LiInSiO4 (Pnma): theory against experiment

Volume: calculated: DFT-r2SCAN 11.03 Å³/atom; DFT-HSE06 11.05 Å³/atom; r2SCAN+rVV10 10.91 Å³/atom | lab: 11.02 Å³/atom (293 K, diffraction)